Calculated properties

Within r2SCAN, MnVP2 [P-3m1] is found to have a magnetization M of 0.43 μB/atom.
Within r2SCAN, MnKSe₂O₈ [P-1, #2] is found to have a magnetization M of 0.33 μB/atom.
Within PBE, body-centered cubic Ni is found to have a magnetization M of 0.55 μB/atom. In experiments on Ni (bcc, Im-3m), the saturation moment per atom is 0.52 μB (film, grown on GaAs(100), thickness up to 3.5 nm).
Within vdW-DF-C09, CdCl2-type CoCl2 [R-3m] is found to have a magnetization M of 1.00 μB/atom.
chromite (Cr₂FeO₄) (-2% [110] uniaxial strain) was studied in PBEsol, where its magnetization M equals 0.28 μB/atom. Experiment gives unstrained Cr2FeO4 (spinel, Fd-3m) a saturation moment per atom of 0.11 μB.
A 2D slab of MnPTe₃ was studied in HSE06, where its magnetization M equals 0.96 μB/atom.
CrMoW₃N₅ [P3m1, #156] was studied in PBEsol (remark: doubtful), where its magnetization M equals 0.07 μB/atom.
Within r2SCAN, L10 NiFe [P4/mmm] (at 5 GPa) is found to have a magnetization M of 1.78 μB/atom. When Fe0.5Ni0.5 (alloy, Fm-3m) at ambient pressure is measured, the saturation moment per atom is 1.69 μB (experimental value quoted from Swartzendruber et al.).
Cr₂Se₃ [R-3, #148] was studied in LDA, where its magnetization M equals 0.00 μB/atom.
Within PBE+U, a 2D slab of VSSe (under an in-plane biaxial strain of -0.5%) is found to have a magnetization M of 0.33 μB/atom.
Within PBE, Mo6Co4Ni2B [Fd-3m] is found to have a magnetization M of 0.00 μB/atom.
Within PBE+U, Mg2TiFe3O8 [C2/c] is found to have a magnetization M of 0.00 μB/atom.
Within PBE, CoFe3 [P4/mmm] (-1.5% biaxial strain in the (001) plane) is found to have a magnetization M of 2.25 μB/atom. Measurements on unstrained Fe0.75Co0.25 (alloy, Im-3m) find a saturation moment per atom of 2.45 μB (magnetization).
Within PBEsol, high-temperature hexagonal CuCsCl₃ (at p = 2 GPa) is found to have a magnetization M of 0.00 μB/atom.
Within PBE, AlCuCo [P3m1, #156] is found to have a magnetization M of 0.33 μB/atom.
NiCoRu₂ [P2/m, #10] was studied in RPBE, where its magnetization M equals 0.39 μB/atom.
Within AM05, V₃Mn₃YGe₆ [P6mm, #183] (in the unit cell of YMn₃Nb₃Ge₆) is found to have a magnetization M of 0.50 μB/atom.
CoScGe [Pnma, #62] was studied in PBE, where its magnetization M equals 0.00 μB/atom.
Within PW91, MoCr₂TiN₄ [Pmm2, #25] (remark: doubtful: the smearing may have much effect on the result) is found to have a magnetization M of 0.00 μB/atom.
BiVN2F2 [Cmmm] (+6.75% shear strain between [001] and [100]) was studied in HSE06, where its magnetization M equals 0.25 μB/atom.
FeMn [Pm-3m, #221] was studied in PBE, where its magnetization M equals 1.57 μB/atom.
tetragonal Fe₂BaAs₂ was studied in optB88-vdW, where its magnetization M equals 0.00 μB/atom.
Within revTPSS, FePO4 [Cmcm] (+2% biaxial strain in the (001) plane) is found to have a magnetization M of 0.83 μB/atom.
CrCuO₂ [C2/m, #12] (+2.4% [001] uniaxial strain) was studied in LDA+U, where its magnetization M equals 0.00 μB/atom.
AlFeLa₂O₆ [R-3, #148] was studied in PBE, where its magnetization M equals 0.48 μB/atom.
Bi2ScFeO6 [R3] was studied in PBEsol, where its magnetization M equals 0.50 μB/atom.
Within WC, Bi2AlFeO6 [Cm] (on the lattice of Bi2RuFeO6) is found to have a magnetization M of 0.47 μB/atom.
CrNaP₂S₇ [C2, #5] was studied in PBEsol, where its magnetization M equals 0.27 μB/atom.
Within PBEsol, Pt₂AgTi [P4/mmm, #123] (in the unit cell of TiAgAl₂) is found to have a magnetization M of 0.17 μB/atom.
Within r2SCAN, TiCsBr₃ [P6₃/mmc, #194] (remark: doubtful: the k-mesh, or the interpolation on it, may be too coarse) is found to have a magnetization M of 0.40 μB/atom.
Within PBE, karelianite (V₂O₃) (+4.5% shear deformation between [11-20] and [1-100]) is found to have a magnetization M of 0.45 μB/atom.
NiPt₂Fe [P4/mmm, #123] was studied in r2SCAN, where its magnetization M equals 1.28 μB/atom.